Computed values

Q: What does PBEsol+U give for CsPrS2 (R-3m) (at 1 GPa) (remark: doubtful: the cell isn't fully relaxed)?
A: The V/N is 29.6 Å^3/atom.

Task: estimate the HSEsol result for MgAl2O4 (R3m).
Answer: V/N 9.3 Å^3/atom
Measurements on MgAl2O4 (Fd-3m) find a volume of 9.42 Å³/atom (diffraction).

Task: estimate the SevenNet-l3i5 (machine-learned potential) result for Sc₂MnAlO₆ (R3, no. 146).
Answer: V/N 10.7 Å^3/atom

Task: estimate the GFN1-xTB (tight binding) result for ordered GaSb₀.₂₅As₀.₇₅ (Cm, no. 8) (uniaxially strained by +3% along [001]).
Answer: V/N 25.6 Å^3/atom

Q: What does r2SCAN give for Sn₂Si₄C₅Ge (Pmm2, no. 25) (under 10 GPa)?
A: The V/N is 12.7 Å^3/atom.

Q: What does rev-vdW-DF2 give for tungsten(IV) sulfide (WS₂) (P-6m2, no. 187) ((0001) plane strained biaxially by +0.75%)?
A: The V/N is 18.8 Å^3/atom.
In the lab, unstrained WS2 (R3m) shows a volume of 17.74 Å³/atom (diffraction).

Q: What does r2SCAN give for Ta₆PdPt (Pm-3, no. 200) (uniaxially strained by -1.6% along [111])?
A: The V/N is 17.2 Å^3/atom.

Q: What does HSE06 give for ordered MgSn₀.₅Ge₀.₅P₂ (I-4, no. 82)?
A: The V/N is 23.4 Å^3/atom.

Task: estimate the PBEsol result for Nb₂MnSe₄ (C2/m, no. 12) (↑↓↑↓ spin stacking of (110) planes).
Answer: V/N 19.0 Å^3/atom

Task: estimate the GFN1-xTB (tight binding) result for ordered InAs₀.₈₇₅Sb₀.₁₂₅ (P-4m2, no. 115) ((001) plane strained biaxially by +3.6%).
Answer: V/N 29.2 Å^3/atom

Task: estimate the vdW-DF-cx result for L10 iron palladium.
Answer: V/N 13.2 Å^3/atom

Task: estimate the PBEsol result for Ba₂BiTaO₆ (C2/m, no. 12) (uniaxially strained by -1% along [100]).
Answer: V/N 15.5 Å^3/atom